| Compound | Space group | System | Method | Remark | Result | measured |
|---|---|---|---|---|---|---|
| LaPdGa₂ | Cmmm, no. 65 | P = 9 GPa | GGA-PBEsol | - | density of states within about 0.2 eV of the Fermi level 0.630 states/eV per atom | - |
| Ru₄Ge₃Si | R3, no. 146 | biaxially strained by -0.5% in the (0001) plane | PBE0@PBE | doubtful: the step to a band edge, which was taken from another method's bands, may not hold here | calculated band gap 0.75 eV | - |
| TaWCo6 | P-6m2 | -2% uniaxial strain along [0001] | MS2 | - | density of states within about 0.2 eV of the Fermi level 0.818 states/eV per atom | - |
| In₃GaAs₄ | Amm2, no. 38 | P = 4 GPa | GGA-PBE | - | longest distance from In to its first shell of neighbours 2.635 Å; change in volume -6.517 % | - |
| full-Heusler Co₂FeAl | - | - | revTPSS | - | magnetic moment 1.25 μB/atom | saturation moment per atom = 1.38 μB (at 4.2 or 5 K) |
| GaAl₃N₄ | Cm, no. 8 | under biaxial strain of +1% in the (001) plane, other dimensions fixed | GGA-PBEsol | - | hole mass (harmonic mean over directions) 0.694 m_e; energy relative to the unstrained cell 2.961 meV/atom; mean in-plane stress, positive in tension 4.525 GPa | - |
| Li3N | P6/mmm | +0.5% uniaxial strain along [0001] | PET-MAD-S 1.6 (machine-learned potential) | - | volume 10.9 Å³/atom | unstrained Li3N (P6/mmm): volume = 11.36 Å³/atom (diffraction) |
| Ta2Nb2CN3 | P4/mmm | at 4 GPa | PET-OMat-S (machine-learned potential) | - | volume 10.9 Å³/atom | - |
| PbAs₂Sb₂O₉ | I4/mmm, no. 139 | P = 10 GPa | PET-OMat-S (machine-learned potential) | - | volume 12.0 Å³/atom | - |
| Ni3Sn-type MoRh₃ | - | - | GGA-PBEsol | - | calculated band gap 0.00 eV | - |
| MgSnN2 | P3m1 | - | HSE | - | calculated band gap 0.63 eV | MgSnN2 (alloy, Fm-3m): band gap = 2.3 eV |
| CrMn₂Si | Fm3̄m, no. 225 | - | GGA-PBEsol | - | volume 10.6 Å³/atom | - |